Simulation summary

compound, symmetry, system, method, remark, result, lab value
ZnAs2O4, P21/c, -, r2SCAN+rVV10, without LO-TO splitting, top zone-centre optical mode 803 cm^-1, "highest zone-centre phonon 807 cm⁻¹ (monoclinic leiteite, single crystal, polarised Raman microscopy)"
Ca3AsP, P21/c, at 300 K, r2SCAN+rVV10, -, lattice thermal conductivity (kL) 2.3 W/mK; lattice thermal conductivity without isotope scattering 2.3 W/mK; phonon thermal conductivity κph in grains of size 100 nm 1.8 W/mK; phonon thermal diffusivity Dph 1.6 mm²/s; CV/V 1.47 MJ/(m³ K); heat-capacity-weighted mean anharmonic linewidth relative to frequency (%) 1.6, -